Simulation summary

r²SCAN predicts that Ti3MoSi3Ge in #25 ((100) biaxial strain, ε = +2.4%) has an atomic volume of 15 A^3/atom.
PET-OMAD-S (machine-learned potential) predicts that Ti2MoVSi4 in Pmm2 has an atomic volume of 14 A^3/atom.
r²SCAN predicts that CaTl2Sn in #123 has an atomic volume of 28 A^3/atom.
RPBE predicts that MnFePd3Ni3 in #38 ((001) biaxial strain, ε = -1.5%) has an atomic volume of 13 A^3/atom.
PET-OMAD-S (machine-learned potential) gives TaNbC2 in #2 an atomic volume of 11 A^3/atom.
MACE-MPA-0 (machine-learned potential) gives GaAl2AsSb2 in #44 (under 3 GPa) an atomic volume of 26 A^3/atom.
In experiments on unstrained VSi2 (P6422), the volume is 12.82 Å³/atom (diffraction). LDA gives C40 VSi2 in #181 ((10-10) biaxial strain, ε = -3%) an atomic volume of 12 A^3/atom.
Measurements on Ag (Fm-3m) find a volume of 17.06 Å³/atom (diffraction). LDA gives Ag in Im-3m an atomic volume of 16 A^3/atom.
Stillinger-Weber (force field) gives Cd2ZnSe3 in #119 ((001) biaxial strain, ε = -1%) an atomic volume of 26 A^3/atom.
PBE gives LuTiO3Cl in #12 an atomic volume of 15 A^3/atom.
PET-OMat-S (machine-learned potential) predicts that Gd2SiMoO8 in #82 has an atomic volume of 12 A^3/atom.
PET-MAD-S 1.6 (machine-learned potential) gives GaIn6As5Sb2 in #160 an atomic volume of 29 A^3/atom.
LDA predicts that Zr4CN3 in #65 (-2% [001] uniaxial strain) has an atomic volume of 12 A^3/atom.
PBEsol gives ScGa2AlN4 in #6 an atomic volume of 12 A^3/atom.
MACE-MPA-0+D3(BJ) (machine-learned potential) gives MgAl2S2Se2 in #166 an atomic volume of 22 A^3/atom.
r2SCAN+rVV10 predicts that GaInN2 in #115 (under 1.5 GPa) has an atomic volume of 13 A^3/atom.
PBE+D3(BJ) predicts that Sn4S3Se2Te3 in #6 (-2.4% [010] uniaxial strain) has an atomic volume of 26 A^3/atom.
MACE-MPA-0 (machine-learned potential) gives HfVO4 in #109 an atomic volume of 12 A^3/atom.
MACE-MPA-0 (machine-learned potential) predicts that SnGeS4 in #65 has an atomic volume of 22 A^3/atom.
Measurements on SnF4 (I4/mmm) find a volume of 13.01 Å³/atom (diffraction). rev-vdW-DF2 gives SnF4 in #139 an atomic volume of 13 A^3/atom.
PBE+D3(BJ) gives Sr2PbSnF8 in P4mm an atomic volume of 16 A^3/atom.
In the lab, unstrained TiSe2O6 (P21/c) shows a volume of 13.75 Å³/atom (diffraction). PBEsol predicts that TiSe2O6 in #14 ((001) biaxial strain, ε = -0.8%) has an atomic volume of 14 A^3/atom.
PET-OMat-S (machine-learned potential) predicts that TaMo5N6 in #12 (under 2 GPa) has an atomic volume of 10 A^3/atom.
MACE-MPA-0 (machine-learned potential) gives InAlAsSb in #156 (-2% [11-20] uniaxial strain) an atomic volume of 29 A^3/atom.